Calculated properties

crystal, space group, case, theory, volume [Å³ per atom], observed
SrPb2V2O8, R-3m, -, DFT-r2SCAN, 14.4, -
Hg11O4I2BrCl, P1, -, r²SCAN+rVV10, 24.6, -
HgScIO6, P312, -, r²SCAN+rVV10, 13.1, -
Zr8C4N4H, Imm2, no spin, DFT-r2SCAN, 12.0, -
tetragonal strontium thorium antimonide (SrThSb), I4/mmm, -, r²SCAN+rVV10, 33.4, -
monoclinic ordered K0.5Li0.5YGeS3, P21/m, -, r²SCAN+rVV10, 23.7, -
orthorhombic ordered Dy2Te0.5Se2.5, Fdd2, -, r²SCAN+rVV10, 29.4, -
Ta5Re2Pt2, I4/mmm, -, DFT-r2SCAN, 16.6, -
monoclinic Zn16ReP7N24, Cm, -, r²SCANh, 10.6, -
SrCaLaCu2ZnSi3, P63mc, -, DFT-r2SCAN, 21.7, -
orthorhombic tungsten aluminum boride (W5Al2B4), Immm, -, DFT-r2SCAN, 11.5, -
Ni8IrAl8Si2, R-3m, -, DFT-r2SCAN, 12.2, -
monoclinic YAgBi22Al8O48, Pm, -, r²SCANh, 14.9, -
monoclinic gallium titanium oxide (GaTi15O32), Pm, -, r²SCAN+U, 11.5, -
YFe3, R-3m, -, DFT-r2SCAN, 15.7, -
trigonal Li32Hf16AsN31, P3m1, -, DFT-r2SCAN, 10.2, -
orthorhombic intermetallic V3Ni13Cu2, Cmmm, -, DFT-r2SCAN, 10.8, -
rhombohedral intermetallic ZrRh3Au2, R3m, -, DFT-r2SCAN, 16.5, -
trigonal magnesium tantalum oxide (MgTa2O6), P-31m, -, DFT-r2SCAN, 11.6, MgTa2O6 (P42/mnm): volume = 11.38 Å³/atom (diffraction)
hexagonal nickel gallium silicide (Ni2GaSi), P-6m2, -, DFT-r2SCAN, 13.3, -
monoclinic PbGe15O32, C2, -, r²SCANh, 9.3, -
SrMg2Rh2, I4/mmm, -, DFT-r2SCAN, 21.0, -
rhombohedral Th2CAs, R-3m, -, DFT-r2SCAN, 23.1, -
TbMg2Ni, Cmcm, -, DFT-r2SCAN, 20.6, -
monoclinic rubidium tantalum niobium oxide (RbTaNb2O8), P2/c, -, DFT-r2SCAN, 14.3, -
monoclinic Pb7NiAl16Se16S16, P2, -, HSEsol, 23.7, -
rhombohedral copper gold aluminum oxide (CuAuAl2O4), R-3m, -, DFT-HSE06, 10.6, -
TaMo3Au2, P21/m, -, DFT-r2SCAN, 16.6, -
trigonal sodium copper magnesium telluride (NaCuMgTe2), P3m1, -, DFT-r2SCAN, 27.2, -
hexagonal tantalum rhenium nitride (Ta4ReN3), P-6m2, -, DFT-r2SCAN, 12.2, -
hexagonal Ca2AgAsSe, P-6m2, -, DFT-r2SCAN, 24.6, -
double perovskite Sr2ZnIrO6, P21/c, -, DFT-r2SCAN, 12.4, -